First-principles data

PBE+U predicts that HfTiO4 [P-4m2] (on the lattice of HfZrO4) (remark: without LO-TO splitting) has a top zone-centre optical mode of 609 cm^-1.

DFT (PBE) gives B20 iron monosilicide (under uniaxial strain of +1.6% in the [001] direction) (remark: without LO-TO splitting) a top zone-centre optical mode of 463 cm^-1. When unstrained FeSi (cubic B20, P213) is measured, the highest zone-centre phonon is 436 cm⁻¹ (Raman scattering).

DFT (PBE) gives RuCoAl2 [P4/mmm] (remark: without LO-TO splitting) a top zone-centre optical mode of 376 cm^-1.

MACE-MPA-0 (machine-learned potential) gives NaAgSe (sodium silver selenide) [P4/nmm, #129] (+1.5% isotropic strain within the (001) plane) (remark: without LO-TO splitting) a top zone-centre optical mode of 163 cm^-1.

DFT (PBEsol) gives rubidium hydrogen sulphate (RbHSO$_{4}$) [P2$_{1}$/c, #14] (remark: without LO-TO splitting) a top zone-centre optical mode of 2366 cm^-1.

DFT (PBEsol) gives ordered PbZr$_{0.5}$Ti$_{0.5}$O$_{3}$ [I4mm, #107] (remark: without LO-TO splitting) a top zone-centre optical mode of 801 cm^-1.

SevenNet-0 (machine-learned potential) predicts that Ti2CN [P4/mmm] (remark: without LO-TO splitting) has a top zone-centre optical mode of 542 cm^-1.

PET-MAD-S 1.6 (machine-learned potential) gives LiBa$_{6}$Sc intermetallic [P-6m2, #187] (remark: without LO-TO splitting) a top zone-centre optical mode of 170 cm^-1.